{"compound": "trigonal Hf1 Nb1 S6 Zr1", "space_group": "P312", "system": "sheet, 4 monolayers", "method": "HSE06+D3(BJ)", "average DOS within approximately ±0.2 eV of the Fermi level [states/eV per atom]": 0.393}
{"compound": "rhombohedral ordered Hf0.75Ti0.25Se2", "space_group": "R-3m", "system": "sheet, 2 monolayers", "method": "LDA", "calculated bandgap [eV]": 0.00}
{"compound": "orthorhombic Ag1 Rh2 Zn3", "space_group": "Cmmm", "method": "HSE06", "average DOS within approximately ±0.4 eV of the Fermi level [states/eV per atom]": 0.150}
{"compound": "monoclinic Cd6 Mg1 S8 Zn1", "space_group": "Pm", "method": "PET-OMat-S (machine-learned potential)", "S-wave velocity of the polycrystalline material [km/s]": 2.112, "Debye temperature from elastic wave velocities [K]": 241.6}
{"compound": "CuInS2", "space_group": "Pnma", "method": "PET-OMAD-S (machine-learned potential)", "bulk modulus [GPa]": 75, "experiment": "CuInS2 (I-42d): bulk modulus 75 GPa"}
{"compound": "PtPd8Zn2", "space_group": "C2/m", "system": "(100) surface, 6.7 Å film", "method": "LDA", "remark": "doubtful: it includes the strain energy of another functional's geometry", "specific surface energy [J m-2]": 2.40}
{"compound": "TaV2Ga", "space_group": "P4/mmm", "system": "Pb substituting for Ga, 1 in 8", "method": "r²SCAN+rVV10", "average DOS within approximately ±0.4 eV of the Fermi level [states/eV per atom]": 0.801}
{"compound": "orthorhombic Cu5 Ru1 Ti6(010) surface", "space_group": "Cmm2", "system": "t_film = 13.1 Å", "method": "r²SCAN+rVV10", "average DOS within approximately ±0.2 eV of the Fermi level [states/eV per atom]": 0.782}
{"compound": "tetragonal Hf1 Zn3 Zr12", "space_group": "P4/mmm", "system": "neutral Hf_Zr (site 1 of 5), 32-atom cell, μi = μi(pure element)", "method": "r²SCAN", "defect formation energy [eV]": -0.02}
{"compound": "orthorhombic As1 B1 Ga1 Sb1", "space_group": "Pmm2", "system": "neutral Ga_Sb, periodic cell with 32 atoms", "method": "HSE06", "average DOS within approximately ±0.4 eV of the Fermi level [states/eV per atom]": 0.043}
{"compound": "tetragonal Sb2 Sn1 Sr2", "space_group": "P4/mbm", "method": "LDA", "average DOS within approximately ±0.4 eV of the Fermi level [states/eV per atom]": 0.535}
{"compound": "Ba1 F6 Mo1", "system": "(11-20) film, ≈11-Å-thick layer with the outermost F substituted by H, indices in the ordered crystal's lattice basis", "method": "PBEsol", "vertical distance between the top and bottom atoms [Å]": 10.19, "distance from a substituent to the closest unsubstituted atom of the slab [Å]": 1.748}
{"compound": "orthorhombic Be2 Hg1 Se1 Te3 Zn1", "space_group": "Pmm2", "method": "r²SCAN", "volume [A^3/atom]": 25.5}
{"compound": "orthorhombic Hf4 Ni1 Pt1 Si6", "space_group": "Fmm2", "method": "r²SCAN", "calculated bandgap [eV]": 0.00}
{"compound": "tetragonal Ga1 Ni2 V1(100) surface", "space_group": "I4/mmm", "system": "t_film = 7.8 Å", "method": "r²SCAN", "E_vac − EF [eV]": 4.66}
{"compound": "orthorhombic Mn1 Ni5(010) surface", "space_group": "Cmmm", "system": "t_film = 20.9 Å", "method": "HSEsol", "average DOS within approximately ±0.2 eV of the Fermi level [states/eV per atom]": 0.264, "spin polarization P close to the Fermi level [%]": -14.99, "maximum local spin moment [μB]": 3.828}